bixbyite In2O3 [Ia-3] by AM05 → mean atomic volume 13 A^3/atom [measured: volume = 12.94 Å³/atom (diffraction)]
cubic samarium(II) sulfide (SmS) [No. 225] by PET-OMat (a learned potential that was trained on PBE), at its own relaxed structure and not DFT's → mean atomic volume 23 A^3/atom [measured: volume = 23.15 Å³/atom (diffraction)]
CsCl-type LaAg [Pm-3m] by r²SCAN → mean atomic volume 28 A^3/atom [measured: volume = 26.58 Å³/atom (diffraction)]
monoclinic Mo4 O15 Y2 [No. 14] by PBE+U → mean atomic volume 17 A^3/atom [measured: volume = 15.79 Å³/atom (293 K, diffraction)]
cubic caesium silver antimony chloride by optB88-vdW → mean atomic volume 31 A^3/atom [measured: volume = 30.32 Å³/atom (213 K, diffraction)]
monoclinic Ni3 Sn4 [No. 12] by revPBE → mean atomic volume 19 A^3/atom [measured: volume = 17.86 Å³/atom (diffraction)]
NaCl-type sodium iodide by GGA-PBEsol → mean atomic volume 33 A^3/atom [measured: volume = 33.90 Å³/atom (diffraction)]
orthorhombic bismuthyl iodate (BiO(IO3)) [No. 29] by B3LYP → mean atomic volume 16 A^3/atom [measured: volume = 14.96 Å³/atom (296 K, diffraction)]
orthorhombic Ag2 Ge1 S3 [No. 36] by vdW-DF-cx → mean atomic volume 22 A^3/atom [measured: volume = 22.06 Å³/atom (diffraction)]
marcasite iron ditelluride [No. 58] by RPBE → mean atomic volume 22 A^3/atom [measured: volume = 21.44 Å³/atom (diffraction)]
wolframite-type magnesium wolframate [No. 13] by r²SCAN → mean atomic volume 11 A^3/atom [measured: volume = 10.98 Å³/atom (diffraction)]
monoclinic neodymium(III) phosphate by vdW-DF3-opt2 → mean atomic volume 12 A^3/atom [measured: volume = 12.14 Å³/atom (diffraction)]
zinc-blende GaN [F-43m] by LDA → mean atomic volume 11 A^3/atom [measured: GaN (P63mc): volume = 11.52 Å³/atom (diffraction)]
chalcopyrite silver indium disulfide [No. 122] by revPBE → mean atomic volume 26 A^3/atom [measured: volume = 24.16 Å³/atom (diffraction)]
monoclinic chromic chloride by GGA-PBEsol → mean atomic volume 23 A^3/atom [measured: CrCl3 (P3212): volume = 22.60 Å³/atom (diffraction)]
B2 YAu [No. 221] by LDA → mean atomic volume 22 A^3/atom [measured: volume = 22.54 Å³/atom (diffraction)]
magnesite (MgCO3) [R-3c] by r2SCAN, at 300 K with vibrations → mean atomic volume 9 A^3/atom [measured: volume = 9.32 Å³/atom (diffraction)]
alpha-tungsten monoboride by BEEF-vdW → mean atomic volume 10 A^3/atom [measured: volume = 10.27 Å³/atom (diffraction)]
rock salt burnt lime [No. 225] by vdW-DF2 → mean atomic volume 14 A^3/atom [measured: volume = 13.92 Å³/atom (300 K, diffraction)]
CaF2-type cobalt disilicide by LAK → mean atomic volume 13 A^3/atom [measured: volume = 12.87 Å³/atom (diffraction)]
monoclinic Ge1 In2 Li2 Se6 [No. 9] by r2SCAN+D3 → mean atomic volume 26 A^3/atom [measured: volume = 25.68 Å³/atom (296 K, diffraction)]
orthorhombic B3 Ba5 F1 O9 [No. 62] by r2SCANh → mean atomic volume 16 A^3/atom [measured: volume = 16.12 Å³/atom (293 K, diffraction)]
tetragonal Pb1 Te3 Tl4 [No. 140] by r2SCAN+D3 → mean atomic volume 32 A^3/atom [measured: volume = 31.96 Å³/atom (diffraction)]
orthorhombic Ag1 K2 S4 V1 [No. 70] by GGA-PBEsol → mean atomic volume 25 A^3/atom [measured: volume = 26.18 Å³/atom (diffraction)]